Calculated properties

* LaAu intermetallic (#62): GGA-PBEsol lattice constant a 7.512 Å, lattice parameter b 4.798 Å, lattice parameter c 5.881 Å; vs observed: a = 7.605 Å (single crystal, 295 K, single-crystal X-ray diffraction, on the paper's own axes)
* Rb (Im-3m): DFT-LDA lattice constant a 5.377 Å; vs observed: a = 5.7 Å (bcc, A2, 273 K)
* InSb2S4Cl (#12): vdW-DF-cx lattice constant a 19.786 Å, lattice parameter b 3.850 Å, lattice parameter c 11.386 Å, unit-cell angle β 118.49 deg; vs observed: a = 19.877, b = 3.852, c = 11.484 Å (293 K, X-ray diffraction, on the paper's own axes)
* beta-K3AlF6 (I4/m): HSE06+D3 lattice constant a 13.187 Å, lattice parameter c 8.524 Å
* olivine-type beryllium aluminium oxide: LAK lattice constant a 9.434 Å, lattice parameter b 5.489 Å, lattice parameter c 4.433 Å; vs observed: a = 9.404, b = 5.476, c = 4.427 Å (diffraction, on the paper's own axes)
* CaMg2Bi2 intermetallic (#164): vdW-DF2 lattice constant a 4.863 Å, lattice parameter c 7.919 Å; vs observed: a = 4.73, c = 7.68 Å (diffraction)
* CdP4 (cadmium tetraphosphide) (#14): GGA-PBEsol lattice constant a 5.225 Å, lattice parameter b 5.120 Å, lattice parameter c 7.597 Å, unit-cell angle β 99.15 deg; vs observed: a = 5.27, b = 5.19, c = 7.66 Å (X-ray diffraction, on the paper's own axes)
* CeB4 (cerium tetraboride) (#127): HSE lattice constant a 7.230 Å, lattice parameter c 4.121 Å; vs observed: a = 7.205, c = 4.091 Å (tetragonal)
* CeNi2Al3 intermetallic (#191): PBE0 lattice constant a 5.343 Å, lattice parameter c 4.010 Å; vs observed: a = 5.28, c = 4.04 Å (CaCu5 type superstructure)
* fluorite uranium(IV) oxide: r²SCAN lattice constant a 5.469 Å; vs observed: a = 5.47 Å (298 K)
* marcasite-type osmium diphosphide: BEEF-vdW lattice constant a 5.129 Å, lattice parameter b 5.941 Å, lattice parameter c 2.952 Å; vs observed: a = 5.084, b = 5.874, c = 2.904 Å (120 K, diffraction, on the paper's own axes)
* CrB (chromium monoboride) (#63): HSE06+D3 lattice constant a 2.864 Å, lattice parameter b 7.771 Å, lattice parameter c 2.900 Å; vs observed: a = 2.96, b = 7.81, c = 2.94 Å (diffraction, on the paper's own axes)
* hydrophilite (calcium dichloride): HSE lattice constant a 6.416 Å, lattice parameter b 6.443 Å, lattice parameter c 4.189 Å; vs observed: a = 6.261, b = 6.429, c = 4.167 Å (298 K, X-ray powder diffraction, on the paper's own axes)
* ilmenite iron titanium trioxide: r²SCAN lattice constant a 5.087 Å, lattice parameter c 13.762 Å; vs observed: a = 5.08, c = 14.03 Å (ilmenite)
* CsAg5Te3 (P42/mnm): BEEF-vdW lattice constant a 15.083 Å, lattice parameter c 4.715 Å; vs observed: a = 14.67, c = 4.6 Å
* β-NaFeO2-type lithium indium disulfide: SCAN lattice constant a 6.913 Å, lattice parameter b 8.061 Å, lattice parameter c 6.513 Å; vs observed: a = 6.874, b = 8.033, c = 6.462 Å (orthorhombic wurtzite-type (beta-NaFeO2 type), Pna21 setting, X-ray diffraction, on the paper's own axes)